Simulation summary

formula & space group & experimental value & theory & theoretical band gap [eV] \\
\hline
potassium bismuth fluoride KBiF4 & P4/mmm & - & DFT-HSE06 & 4.96 \\
intermetallic Zr2Au & I4/mmm & - & DFT-r2SCAN & 0.00 \\
Ta2MoBeB5 & C2 & - & DFT-r2SCAN & 0.00 \\
potassium trichloride & Pa-3 & - & DD-r2SCANH & 5.71 \\
sodium magnesium hydride & R-3c & - & DFT-HSE06 & 4.63 \\
GeO3Sn & P-31c & - & HSE06+D3 & 2.49 \\
lithium lanthanum oxide LiLaO2 & P21/c & - & DFT-HSE06 & 5.19 \\
cesium scandium sulfide CsScS2 & R-3m & - & DFT-HSE06 & 2.59 \\
Cd4SiTe6 & Cc & - & DFT-HSE06 & 1.11 \\
spinel cadmium gallate & - & band gap = 3.5 eV (powder, diffuse reflectance) & DFT-HSE06 & 3.40 \\
KNaO3Si & P21 & - & DFT-HSE06 & 5.77 \\
intermetallic Zr6Pd11 & C2/m & - & DFT-r2SCAN & 0.00 \\
potassium copper hydride KCuH2 & I-42d & - & DFT-HSE06 & 3.42 \\
zinc-blende BP & F-43m & band gap = 2.0 eV (zinc blende) & GW (G0W0@r2SCAN) & 2.14 \\
tungsten technetium phosphide W4TcP5 & Cm & - & DFT-PBEsol & 0.00 \\
intermetallic NiBe4Al & R-3m & - & DFT-r2SCAN & 0.00 \\